Computed values

CoSnO3 in R-3 by r2SCAN (remark: not the ground state) → largest local magnetic moment (spin contribution) 2.678 Bohr magnetons
Sc2O3 in R3m by WC → calculated direct gap Eg,dir 3.584 eV; vs experiment: Sc2O3 (bixbyite, Ia-3): band gap = 6.3 eV
WMo in Cmme, (001) biaxial strain, ε = +0.75% by PBEsol → cell volume per atom 15.6 Å3/atom
Ta2NbC3 in Pmc21 by MACE-MPA-0 (machine-learned potential) (remark: without LO-TO splitting) → highest Γ-point phonon frequency 761 cm⁻¹
W3Fe in R-3m by PBEsol → ΔHf 0.15 eV atom⁻¹
Mo2S3Se, two-dimensional structure, uniaxial strain of -0.75% parallel to the shortest primitive vector by r2SCAN → E_strained − E_unstrained 0.742 meV/atom, uniaxial stress (tension positive) -0.972 N/m
wurtzite GaP in P63mc, -0.8% strain applied along the [0001] axis by BLYP+D3 → cell volume per atom 21.4 Å3/atom; vs experiment: unstrained GaP (F-43m): volume = 20.24 Å³/atom (diffraction)
FeI2, two-dimensional structure, uniaxial strain of +2% parallel to the shortest primitive vector by PBEsol → D(E) averaged from about 0.2 eV below to about 0.2 eV above EF 1.152 states/eV per atom, spin polarization near the Fermi level -98.37 %, largest local magnetic moment (spin contribution) 3.364 Bohr magnetons, E_strained − E_unstrained 1.953 meV/atom, uniaxial stress (tension positive) 0.677 N/m
Ga3Al3P5As in Pmm2, +1% strain applied along the [100] axis by PBE → calculated direct gap Eg,dir 1.540 eV
AlN, +1.2% strain applied along the [11-20] axis by MEAM (force field) → cell volume per atom 10.5 Å3/atom; vs experiment: unstrained AlN (P63mc): volume = 10.43 Å³/atom (diffraction)
GeCSi10 in Cm, [010], [001] shear strain component = +2.25% by r2SCAN (remark: without LO-TO splitting) → highest Γ-point phonon frequency 683 cm⁻¹
ZrGeO4 in Cmmm by PBEsol (remark: doubtful) → ΔHf -2.56 eV atom⁻¹